Computed values

Hf2MnCo3 (R-3m) (-1.5% biaxial strain in the (0001) plane) was studied in DFT (PBEsol), where its a equals 4.805 Å, its lattice parameter c equals 11.64 Å, its crystal density equals 12.60 g cm⁻³, its ⟨d$_{NN}$⟩ equals 2.520 Å, its shortest bond length from Hf to its first coordination sphere equals 2.790 Å and its first-shell Hf bond distance (max.) equals 2.935 Å.

BaRh3Sn2 (P6/mmm) was studied in r2SCAN meta-GGA, where its a equals 6.077 Å, its lattice parameter c equals 3.964 Å, its crystal density equals 8.954 g cm⁻³ and its ⟨d$_{NN}$⟩ equals 2.790 Å.

Within r2SCAN meta-GGA, dinickel phosphide (I4/mcm) is found to have an a of 5.035 Å, a crystal density of 7.145 g cm⁻³ and a ⟨d$_{NN}$⟩ of 2.277 Å. When Ni2P (hexagonal, P-62m) is measured, the density is 7.33 g/cm³.

CH$_{2}$ClI (Pna2$_{1}$) (at 4 GPa) was studied in r2SCAN+D3(BJ), where its a equals 7.683 Å, its lattice parameter b equals 3.879 Å, its lattice parameter c equals 21.00 Å, its crystal density equals 3.745 g cm⁻³, its ⟨d$_{NN}$⟩ equals 1.429 Å and its shortest bond length from Cl to its first coordination sphere equals 1.756 Å. As measured, CH2ClI (Pna21) has a = 7.967, b = 4.87, c = 21.351 Å (180 K, diffraction, on the paper's own axes).